Calculated properties

At the PET-OMAD-S (machine-learned potential) level, Ag₂InGaTe₄ in Ama2, #40 (under biaxial strain of +2% in the (001) plane) shows a mean atomic volume of 32.2 Å³/atom.

At the PBE+D3(BJ) level, Cd₄Hg₂SSe₅ in P3m1, #156 (under biaxial strain of +1.6% in the (11-20) plane) shows a mean atomic volume of 28.7 Å³/atom.

According to PBE+D3(BJ), AlB₃N₄ in Imm2, #44 has a mean atomic volume of 10.3 Å³/atom.

In experiments on ZrO2 (P42/nmc), the volume is 11.16 Å³/atom (diffraction). According to DFT (PBE), t-ZrO₂ has a mean atomic volume of 11.5 Å³/atom.

According to DFT (PBEsol), ordered Ge₀.₂₅Si₀.₇₅O₂ in P3, #143 has a mean atomic volume of 16.2 Å³/atom.

Measurements on TmAu2In (Fm-3m) find a volume of 20.14 Å³/atom (diffraction). According to DFT (r2SCAN), L21 TmAu₂In has a mean atomic volume of 21.0 Å³/atom.

At the PBE+D3(BJ) level, Hf2ZrTiS8 in P2/m (+1.5% uniaxial strain along [010]) shows a mean atomic volume of 21.1 Å³/atom.

According to SevenNet-l3i5 (machine-learned potential), PtPdNi₂ in C2/m, #12 (+2% strain applied along the [100] axis) has a mean atomic volume of 13.6 Å³/atom.